DFT results

Task: estimate the AM05 result for L10 RhV (under 12 GPa pressure).
Answer: average volume per atom 12.6 Å³/atom
In the lab, RhV (P4/mmm) at ambient pressure shows a volume of 13.58 Å³/atom (diffraction).

Task: estimate the r2SCAN+SOC result for ordered In₀.₆₂₅Ga₀.₃₇₅Bi [#12].
Answer: average volume per atom 29.6 Å³/atom